formula & symmetry & experiment & functional & remark & result \\
\hline
La6Mg7Ag5 & P-62m & - & r²SCAN & - & average volume per atom 26.8 Å3/atom \\
Pt2SeBr2 & No. 71 & - & r2SCAN+rVV10 & - & magnetization M 0.00 μ_B/atom \\
BiCs3 & No. 225 & - & HSE06 & - & theoretical minimum direct band gap 1.39 eV \\
Sr2NiIrO6 & C2/m & - & PBE+U & - & theoretical band gap 0.25 eV \\
AgCs2I2Cl4 & No. 139 & - & r2SCAN+rVV10 & the magnetic order is undecided & largest atom-resolved magnetic moment 0.34 Bohr magnetons; saturation magnetic polarisation J_s 0.04 T; lowest energy among non-FM spin configurations, referenced to FM 0.0 meV per magnetic atom \\
Cd2Pd2Mg3Sc5 & No. 216 & - & r²SCAN & - & average volume per atom 21.6 Å3/atom \\
CoBa2SbO6 & No. 139 & - & HSE06 & - & theoretical minimum direct band gap 2.83 eV \\
Ti3CrO8 & No. 65 & - & r²SCAN & the magnetic order is undecided & largest atom-resolved magnetic moment 1.70 Bohr magnetons; saturation magnetic polarisation J_s 0.00 T; lowest energy among non-FM spin configurations, referenced to FM 0.0 meV per magnetic atom \\
cubic HgF2 & - & - & PBE0 & - & E_g (PBE0) 3.63 eV \\
OsKCl6 & No. 12 & - & r²SCAN & - & density 3.11 g/cm3; decomposition energy (negative if stable) -46 meV per atom; E_coh 3.18 eV atom⁻¹ \\
Ta2Hf2O9 & No. 13 & - & r²SCAN & - & average volume per atom 10.2 Å3/atom \\
Sr2VReO6 & I4/mmm & - & r²SCAN & - & average volume per atom 12.0 Å3/atom \\
FeF3 & No. 221 & FeF3 (R-3c): saturation magnetisation 0.004 T (300 K, weak net moment of antiferromagnet); FeF3 (pyrochlore, Fd-3m): ordered moment 3.32 μB (for Fe, neutron diffraction) & r²SCAN & - & largest atom-resolved magnetic moment 3.98 Bohr magnetons; saturation magnetic polarisation J_s 0.00 T; lowest energy among non-FM spin configurations, referenced to FM -233 meV per magnetic atom \\
TiMn2O2F4 & No. 102 & - & r2SCAN+U & - & density 4.01 g/cm3; decomposition energy (negative if stable) 41 meV per atom \\
TiBaO3 & No. 14 & TiBaO3 (tetragonal perovskite): band gap 3.2 eV (approximate value) & HSE06 & - & theoretical band gap 3.64 eV \\
MnMg2BaH8 & No. 164 & - & r²SCAN & - & enthalpy of formation -0.38 eV atom⁻¹ \\
Hf4MgS5 & No. 194 & - & HSE06 & - & theoretical band gap 0.00 eV \\
RbAgTiF7 & P21 & - & a learned potential, which relaxed it where DFT didn't & - & MLIP-optimized volume 15.07 Å3/atom; MLIP formation energy of the MLIP-relaxed structure -2.736 eV atom⁻¹; ML-predicted energy above hull at the ML-relaxed geometry 25 meV per atom \\
Ca3HfTe2Br6 & R-3m & - & HSE06 & - & theoretical minimum direct band gap 1.38 eV \\
FePO4 & No. 21 & FePO4 (Pnma): ordered moment 4.15 μB (for Fe, at 2 K, by neutron diffraction, on a powder) & r²SCAN & the magnetic order is undecided & largest atom-resolved magnetic moment 3.77 Bohr magnetons; saturation magnetic polarisation J_s 0.00 T; lowest energy among non-FM spin configurations, referenced to FM -29.1 meV per magnetic atom \\
NbNaO2 & No. 194 & - & r2SCAN+rVV10 & - & density 5.69 g/cm3; decomposition energy (negative if stable) -101 meV per atom; E_coh 5.92 eV atom⁻¹ \\
C15 Co2Hf & - & - & r²SCAN & - & largest atom-resolved magnetic moment 1.34 Bohr magnetons; saturation magnetic polarisation J_s 0.58 T; absolute value of the spin polarization at E_F 8 %; lowest energy among non-FM spin configurations, referenced to FM 70 meV per magnetic atom \\
FeSr2AsO6 & No. 127 & - & a learned potential, on a structure that the potential relaxed and DFT didn't & - & volume after relaxation with a machine-learning interatomic potential instead of DFT 11.35 Å3/atom; MLIP formation energy (MLIP-relaxed structure, no DFT relaxation) -2.354 eV atom⁻¹; energy relative to competing phases from a machine-learning potential, on a geometry optimized with the potential but not with DFT 148 meV per atom \\
Li2CoSi2 & R-3m & - & a learned potential, on a structure that the potential relaxed and DFT didn't & - & volume after relaxation with a machine-learning interatomic potential instead of DFT 11.49 Å3/atom; MLIP formation energy (MLIP-relaxed structure, no DFT relaxation) -0.318 eV atom⁻¹; energy relative to competing phases from a machine-learning potential, on a geometry optimized with the potential but not with DFT 63 meV per atom \\